| crystal | space group | system | theory | remark | result | experiment |
|---|---|---|---|---|---|---|
| hexagonal Co$_6$BGa$_2$ | P$\bar{6}$2m | NM calculation | PBEsol | - | lattice constant a 6.415 Å; lattice constant c 2.626 Å; density 8.940 g/cm³; mean distance to the nearest neighbour 2.228 Å | - |
| La2PtAs2 | P63/mmc | - | r²SCAN | - | lattice constant a 4.375 Å; lattice constant c 15.33 Å; density 8.137 g/cm³; mean distance to the nearest neighbour 2.874 Å | - |
| monoclinic Cd$_5$ZnS$_2$Te$_4$ | Cm | ε$_{biax}$ = -1.5% in the (001) plane | HSE06 | - | lattice constant a 22.54 Å; lattice constant b 4.365 Å; lattice constant c 7.776 Å; density 5.523 g/cm³; mean distance to the nearest neighbour 2.604 Å; shortest distance from Zn to its first shell of neighbours 2.344 Å | - |
| monoclinic In$_6$NSb$_2$PAs$_2$ | Cm | ε$_{biax}$ = -1.2% in the (001) plane | r²SCAN | - | lattice constant a 15.76 Å; lattice constant b 4.192 Å; lattice constant c 10.23 Å; density 5.754 g/cm³; mean distance to the nearest neighbour 2.498 Å; shortest distance from Sb to its first shell of neighbours 2.750 Å | - |
| SrYMg4Pt2 | Amm2 | -1% uniaxial strain along [100] | r²SCAN | - | lattice constant a 8.184 Å; lattice constant b 4.237 Å; lattice constant c 10.59 Å; density 6.008 g/cm³; mean distance to the nearest neighbour 2.811 Å; shortest distance from Y to its first shell of neighbours 3.029 Å | - |
| rhombohedral RbICl$_6$ | R$\bar{3}$m | - | r²SCAN | doubtful: two programs disagree under PBEsol | lattice constant a 9.967 Å | - |
| monoclinic ordered Hf$_{0.5}$Ti$_{0.5}$CoB$_3$ | C2/m | under 10 GPa pressure | r²SCAN | - | lattice constant a 17.43 Å; lattice constant b 3.174 Å; lattice constant c 6.035 Å; density 8.140 g/cm³; mean distance to the nearest neighbour 1.911 Å; shortest distance from Co to its first shell of neighbours 1.954 Å | - |
| orthorhombic ordered Mg$_{0.25}$Cd$_{0.25}$Zn$_{0.5}$Te | Amm2 | - | HSE06 | - | lattice constant a 4.459 Å; lattice constant b 8.908 Å; lattice constant c 12.75 Å; density 5.101 g/cm³; mean distance to the nearest neighbour 2.709 Å | - |
| orthorhombic Ti$_6$CrSb$_2$ | Amm2 | -2% uniaxial deformation along [001] | PBEsol | - | lattice constant a 3.396 Å; lattice constant b 12.74 Å; lattice constant c 7.112 Å; density 6.292 g/cm³; mean distance to the nearest neighbour 2.615 Å; shortest distance from Sb to its first shell of neighbours 2.796 Å | - |
| cubic CoNi$_5$O$_8$ | F$\bar{4}$3m | ε$_{biax}$ = +1% in the (111) plane | PBEsol | doubtful | lattice constant a 8.064 Å; density 6.086 g/cm³; mean distance to the nearest neighbour 1.891 Å; shortest distance from Ni to its first shell of neighbours 1.876 Å; longest distance from Ni to its first shell of neighbours 1.954 Å; strain normal to the (111) plane -1.055 % | - |
| theta-aluminium oxide | - | - | HSE06 | - | lattice constant a 11.80 Å; lattice constant b 2.910 Å; lattice constant c 5.616 Å; density 3.621 g/cm³; mean distance to the nearest neighbour 1.785 Å; β of the conventional cell 104.1 ° | a = 11.795, b = 2.91, c = 5.621 Å (powder, diffraction structure refinement, on the paper's own axes), density 3.69 g/cm³ (θ) |
| monoclinic InB$_3$N$_4$ | Cm | - | r²SCAN | - | lattice constant a 6.628 Å; lattice constant b 2.632 Å; lattice constant c 9.629 Å; density 4.113 g/cm³; mean distance to the nearest neighbour 1.539 Å; β of the conventional cell 102.3 ° | - |